Compound	Symmetry	System	Theory	Remark	Result	experiment
bcc Li	-	initial structure: BCC	DFT (PBEsol)	-	lattice constant a 3.426 Å; density 0.573 g/cm³; mean distance to the nearest neighbour 2.967 Å; shortest distance from Li to another atom 2.967 Å	a = 3.491 Å (bcc, 0 K), density 0.534 g/cm³ (bc cubic, 293 K)
ordered Ge₁.₅Si₁.₅N₄	R3	(0001) biaxial strain, ε = -3.6%	PET-OMAD-S (machine-learned potential)	-	energy relative to the unstrained cell 42.25 meV/atom; mean in-plane stress, positive in tension -18.65 GPa	-
CrSb₂	Fdd2	+3% (010) biaxial strain, out-of-plane dimension fixed	DFT-LDA	-	net moment 0.00 μB/atom	unstrained CrSb2 (I4/mcm): saturation moment per atom 0.4 μB (saturation moment)
VCl	Fm3̄m	-	DFT-LDA	not the ground state; doubtful	energy of formation 0.06 eV/atom	-